Simulation summary

(100) Sc₂InS₄ surface in Fd3̄m, #227
functional: DFT-r2SCAN
γ_surf: 0.41 J/m2

VCo₄Be₃ in Im3̄m, #229
functional: DFT-r2SCAN
shear modulus of elasticity: 131 GPa
elastic modulus: 329 GPa

(310) Y₈MnSc₁₈N₂₇ surface in C2/m, #12
functional: DFT-r2SCAN
γ_surf: 2.45 J/m2

Re₃Ni in Pmmn, #59
functional: r²SCAN+rVV10
net spin moment: 0.00 Bohr magnetons per atom

ZrTi₂Ge in Cmcm, #63
functional: r²SCAN+rVV10
highest magnetic moment on any atom: 0.60 μ_B
μ_0M: 0.00 T
Fermi-level spin polarization magnitude: 0.00 %
E(lowest non-FM order) − E(FM): -11 meV per magnetic atom

LiMg6InO8 in Fm-3m
functional: DFT-r2SCAN
calculated E_g: 4.50 eV

(0001) Hf₃SnN₂ surface in P6₃/mmc, #194
functional: DFT-r2SCAN
γ_surf: 1.61 J/m2

NdCoSi in P4/nmm, #129
functional: DFT-r2SCAN
remark: 4f moments left out
net spin moment: 0.00 Bohr magnetons per atom

(110) Sc₁₆MgCo₂₄Ir₇ surface in C2/m, #12
functional: DFT-r2SCAN
γ_surf: 2.07 J/m2

Ag₂CuSbSe₄ in I4̄2m, #121
functional: r²SCAN+rVV10
formation energy per atom: -0.13 eV atom⁻¹

SrO3 in Aea2
functional: DFT-HSE06
calculated E_g: 4.46 eV

CuCd₂GaSe₂S₂ in Cm, #8
functional: DFT-HSE06
calculated E_g (direct): 0.77 eV
calculated band-gap energy (incl. SOC): 0.73 eV

TmIrO₄ in P2/c, #13
functional: DFT-r2SCAN
mass density: 9.69 g/cm^3
energy relative to the most stable decomposition products: 82 meV atom⁻¹
D(E_F): 0.20 per eV per atom

PbMgO₃ in R3c, #161
functional: DFT-HSE06
calculated E_g (direct): 2.20 eV
calculated band-gap energy (incl. SOC): 2.18 eV
mass density: 7.77 g/cm^3
energy relative to the most stable decomposition products: 4 meV atom⁻¹

AgHg2InTe4 in I-42m, (102) surface
functional: DFT-r2SCAN
γ_surf: 0.23 J/m2

Y₁₆MgRu₁₅O₄₈ in P1̄, #2
functional: DFT-HSE06
calculated E_g: 0.38 eV

Sr3Ga2As4 in C2/c
functional: r²SCAN+rVV10
mass density: 4.85 g/cm^3
energy relative to the most stable decomposition products: -8 meV atom⁻¹
atomisation energy per atom: 3.74 eV atom⁻¹
experimental value: density = 4.847 g/cm³ (single crystal, 200 K, calculated from X-ray cell)

(111̄) InAl₃₁Sb₁₆P₁₆ surface in C2, #5
functional: DFT-r2SCAN
γ_surf: 0.78 J/m2

AlB2-type chromium diboride in P6/mmm, #191
functional: DFT-r2SCAN
B_0: 227 GPa
experimental value: bulk modulus = 230 GPa (powder, high-pressure X-ray diffraction)

V2RuOs in Fm-3m
functional: DFT-r2SCAN
shear modulus of elasticity: 119 GPa
elastic modulus: 312 GPa

Sc₆Mg₂O in Fm3̄m, #225
functional: r²SCAN+rVV10
mass density: 2.97 g/cm^3
energy relative to the most stable decomposition products: 54 meV atom⁻¹
atomisation energy per atom: 4.23 eV atom⁻¹
D(E_F): 0.81 per eV per atom

K₂Cd(N₃)₄ in C2/m, #12
functional: r²SCAN+rVV10
mass density: 2.61 g/cm^3
energy relative to the most stable decomposition products: 200 meV atom⁻¹
atomisation energy per atom: 4.00 eV atom⁻¹

tetragonal thallium indium ditelluride in I4/mcm, #140
functional: r²SCAN+rVV10
V/N: 32.8 A^3/atom
experimental value: volume = 32.38 Å³/atom (diffraction)

(105) Sr₅Rh₁₄B₁₀ surface in Fmmm, #69
functional: DFT-r2SCAN
electron work function: 3.21 eV

orthorhombic MnNiGe in Pnma, neutral Mn vacancy, Mn-rich
functional: DFT-r2SCAN
formation energy: 1.31 eV

Au₂SnF₈ in P1̄, #2
functional: the RPA on parting layers (on PBEsol's orbitals, with r²SCAN+rVV10's spacing and relaxation)
exfoliation energy in the random phase approximation: 14.0 meV/Å²

(112̄0) GdPdCd surface in P6̄2m, #189
functional: DFT-r2SCAN
γ_surf: 1.12 J/m2

Ba₂MoO₄ in I4/mmm, #139
functional: DFT-HSE06
highest magnetic moment on any atom: 0.97 μ_B
μ_0M: 0.00 T
E(lowest non-FM order) − E(FM): -162 meV per magnetic atom

Sc2TeS2 in Immm
functional: r²SCAN+rVV10
mass density: 3.77 g/cm^3
energy relative to the most stable decomposition products: 25 meV atom⁻¹
atomisation energy per atom: 5.35 eV atom⁻¹

TbFe₄Al₈ in I4/mmm, #139
functional: DFT-r2SCAN
remark: 4f moments left out
highest magnetic moment on any atom: 2.01 μ_B
μ_0M: 0.43 T
Fermi-level spin polarization magnitude: 45 %
E(lowest non-FM order) − E(FM): 8 meV per magnetic atom

ZrW₃₁ in Fm3̄m, #225
functional: DFT-r2SCAN
B_0: 312 GPa

BiSb7Te12 in C2/m, interstitial Co
functional: the study of a defect (r²SCAN+rVV10, against HSE06's band edges)
defect formation enthalpy at mid-gap E_F under the growth conditions most favourable to the defect: 1.59 eV
midgap interstitial formation energy E_form relative to the elemental phase: 1.25 eV